DFT results

- rhombohedral SbGaNAs (#160): r2SCAN+D3(BJ) (remark: doubtful: it includes the strain energy of another functional's geometry) E_f 0.2 eV atom⁻¹
- TiVGe2 (Pmm2), +0.75% shear strain between [001] and [010]: SevenNet-0 (machine-learned potential) (remark: doubtful: it relaxed to a cell whose proportions differ from the given one's by over 8%) elastic strain energy 0.226 meV/atom, σ_shear 0.607 GPa
- cubic NiFe3N (#221), -0.75% uniaxial strain parallel to [110]: BLYP (remark: doubtful: it includes the strain energy of another functional's geometry) elastic strain energy 3.512 meV/atom
- rhombohedral TaBiCs4Cl12 (#166): MACE-MPA-0 (machine-learned potential) (remark: doubtful: it relaxed to a cell whose proportions differ from the given one's by over 8%) E_f -1.7 eV atom⁻¹
- La2ScBiO6 (P4/mmm), at 3 GPa: DFT (PBEsol) average volume per atom 15 Å³ per atom
- tetragonal NbRuSr2O6 (#87): DFT (PBEsol) E_f -2.6 eV atom⁻¹
- Mo2SeS3, 2D slab: HSE06@PBE computed Eg 2.3 eV
- orthorhombic HfNiInF7 (#63): PBE+U magnetic moment 0.2 μB per atom
- hexagonal CuAl5Ir (#187), (0001)-plane biaxial strain: +3%: PET-OMAD-S (machine-learned potential) average volume per atom 15 Å³ per atom
- CsAgO (Cmcm): rSCAN average electron effective mass 0.87 mₑ
- orthorhombic Fe2K2CsO4 (#63): PBE+U maximum local spin moment 3.720 μ_B
- monoclinic RuPt5Ge2Si (#6): PET-OMat-S (machine-learned potential) average volume per atom 15 Å³ per atom
- hexagonal perovskite NiRbCl3, -1% uniaxial strain parallel to [0001]: PBE+U maximum local spin moment 1.683 μ_B [expt.: unstrained NiRbCl3 (hexagonal, P63/mmc): ordered moment = 1.5 μB (for Ni, 4.2 K)]
- tetragonal CuO (#136): DFT-LDA average volume per atom 11 Å³ per atom [expt.: CuO (C2/c): volume = 10.13 Å³/atom (diffraction)]
- tetragonal Ni6FeMn (#123), (001)-plane biaxial strain: -3%: DFT (PBEsol) electronic DOS in a window of about ±0.2 eV centered on the Fermi energy 0.781 states/eV per atom, spin polarization near EF -31.65 %, maximum local spin moment 3.127 μ_B, elastic strain energy 19.38 meV/atom, average in-plane stress (σxx + σyy)/2 (tensile > 0) -10.31 GPa
- monoclinic Al2GeSiO7 (#8), (001)-plane biaxial strain: -0.5%: DFT (PBE) (remark: doubtful) harmonic mean of the directional hole effective masses 1.960 mₑ